DFT results

PET-OMAD-S (machine-learned potential) run on GaAl3Sb4 in P-43m, No. 215, -1% isotropic strain within the (001) plane finished: volume = 28.7 Å³ per atom
PBEsol run on NiPdPtFe in Pmmm, No. 47, -1.5% isotropic strain within the (010) plane finished: volume = 12.9 Å³ per atom
PBE+D3(BJ) run on antifluorite SnMg2 finished: volume = 25.2 Å³ per atom [experiment: volume 25.80 Å³/atom (diffraction)]
r2SCAN run on K2TeOF4 in Cmcm, No. 63, external pressure of 20 GPa finished: volume = 12.5 Å³ per atom [experiment: K2TeOF4 (Cmcm) at ambient pressure: volume 17.95 Å³/atom (diffraction)]
PBEsol run on rutile HfO2 finished: volume = 12.4 Å³ per atom [experiment: HfO2 (P21/c): volume 11.53 Å³/atom (diffraction)]
PBEsol run on B6NP2As3 in P3m1, No. 156 finished: volume = 11.7 Å³ per atom
PBEsol run on Sn3CuHf5 in P6_3/mcm, No. 193 finished: volume = 19.9 Å³ per atom
PET-MAD-S 1.6 (machine-learned potential) run on B3PAs2 in Imm2, No. 44 finished: volume = 13.0 Å³ per atom
PBEsol run on TiAl2SrO6 in R32, No. 155 finished: volume = 10.0 Å³ per atom
PET-OMat-S (machine-learned potential) run on Zr2TiHfO8 in I-42m, No. 121, +0.75% isotropic strain within the (001) plane finished: volume = 11.3 Å³ per atom
PBEsol run on AlGaAsSb in P3m1, No. 156, external pressure of 4 GPa finished: volume = 24.3 Å³ per atom
vdW-DF-cx run on Cd2TeSe in Cm, No. 8, [010] axis strained uniaxially by +3% finished: volume = 31.1 Å³ per atom